First-principles data

At the DFT (PBEsol) level, ZnSe [P42/mnm] shows an effective mass of electrons of 0.11 mₑ. In experiments on ZnSe (F-43m), the electron mass is 0.13 m_e.
According to DFT (PBEsol), Ti2SiGe [P2_1/c, monoclinic] (m/n superlattice, m = 2, n = 2) has an electronic density of states near the Fermi level (within about 0.4 eV) of 0.416 states/eV per atom.
At the PET-OMat-S+D3(BJ) (machine-learned potential) level, Fe2TiSi [Fm-3m] shows a formation energy per atom of -0.80 eV atom⁻¹.
According to DFT (PBEsol), GaAlRb2S4 [Pm, monoclinic] (m/n superlattice, m = 2, n = 2) has a volume of 31.1 Å³/atom.
According to r2SCAN meta-GGA, In2Cu2Au2NiCo [Pmmm, orthorhombic] (m/n superlattice, m = 2, n = 2) (remark: not the ground state) has a volume of 15.1 Å³/atom.
At the MS-B86bl level, CoZrGe [Pnma, orthorhombic] (remark: doubtful: it includes the strain energy of another functional's geometry) shows a formation energy per atom of -0.76 eV atom⁻¹.
At the DD-r2SCANH level, VNbAl2O8 [F-43m, cubic] (m/n superlattice, m = 1, n = 1) shows a calculated electronic band gap of 5.33 eV.
At the PET-OMAD-S (machine-learned potential) level, NbTaTi6 [P2_1/m, monoclinic] (m/n superlattice, m = 2, n = 2) (remark: doubtful: it relaxed to a cell whose proportions differ from the given one's by over 8%) shows a G_H of 41.36 GPa, a Hill-averaged Young's modulus of 111.7 GPa, a ν (Hill average) of 0.350, a polycrystalline P-wave velocity of 5.114 km/s, an isotropic aggregate V_S of 2.455 km/s and a θ_D from the mean sound velocity of 319.8 K.
At the PET-OMat-S (machine-learned potential) level, Au4Pd4PtBa3 [C2/m, monoclinic] (m/n superlattice, m = 1, n = 1) shows a θ_D from the mean sound velocity of 195.9 K.
According to DFT (PBEsol), Pt2FeMg [Pmmm, orthorhombic] has an electronic density of states near the Fermi level (within about 0.4 eV) of 0.636 states/eV per atom, a spin polarization near E_F of -56.59 %, a highest spin magnetic moment among all atomic sites of 3.063 μ_B and a m_L (most magnetic element) of 0.045 μ_B.
According to HSE06 hybrid DFT, Ge4N4SO [Cm, monoclinic] has an effective mass of electrons of 0.29 mₑ.
At the DFT (PBEsol) level, PtCoRuNb [Pmmm, orthorhombic] shows a volume of 13.7 Å³/atom.
According to HSE06 hybrid DFT, MgAuB4 [P6/mmm] (1 + 1 superlattice) has a calculated electronic band gap of 0.00 eV.
At the DFT-LDA level, HfTiV4Mo2N4 [Pmn21] (2 + 2 superlattice) shows an electronic density of states near the Fermi level (within about 0.4 eV) of 0.662 states/eV per atom.
At the DFT (PBEsol) level, CdZnLa2Si2 [Pc, monoclinic] (m/n superlattice, m = 2, n = 2) shows a formation energy per atom of -0.58 eV atom⁻¹.
At the DFT (PBEsol) level, NiCoPdMoGe2 [P4mm, tetragonal] (m/n superlattice, m = 2, n = 2) shows a volume of 13.4 Å³/atom.
At the WC level, WNbB4 [R3m, rhombohedral] (m/n superlattice, m = 1, n = 1) shows an electronic density of states near the Fermi level (within about 0.4 eV) of 0.244 states/eV per atom.
According to AM05, Sc2LiNaS4 [P3m1, trigonal] (m/n superlattice, m = 3, n = 3) has an effective mass of electrons of 0.86 mₑ.
At the r2SCAN meta-GGA level, RuFeSr2O6 [Fm-3m, cubic] shows a formation energy per atom of -2.20 eV atom⁻¹.
According to PBEsol+D3, Ag2AlGaO4 [P-6m2] (2 + 2 superlattice) has a formation energy per atom of -1.81 eV atom⁻¹.
According to LAK, NiCoHf2 [Amm2, orthorhombic] (remark: doubtful: it includes the strain energy of another functional's geometry) has a formation energy per atom of -0.25 eV atom⁻¹.
At the SevenNet-0 (machine-learned potential) level, LaScW2Fe2 [Pmna] (2 + 2 superlattice) (remark: doubtful: it relaxed to a cell whose proportions differ from the given one's by over 8%) shows a G_H of 26.95 GPa, a Hill-averaged Young's modulus of 75.09 GPa, a ν (Hill average) of 0.393, a polycrystalline P-wave velocity of 3.875 km/s, an isotropic aggregate V_S of 1.626 km/s and a θ_D from the mean sound velocity of 208.9 K.
At the DFT-LDA level, PdTeSe [P3m1] (1 + 1 superlattice) shows a volume of 21.0 Å³/atom.
At the DFT-LDA level, tin ditelluride [P-3m1, trigonal] shows an electronic density of states near the Fermi level (within about 0.4 eV) of 0.601 states/eV per atom.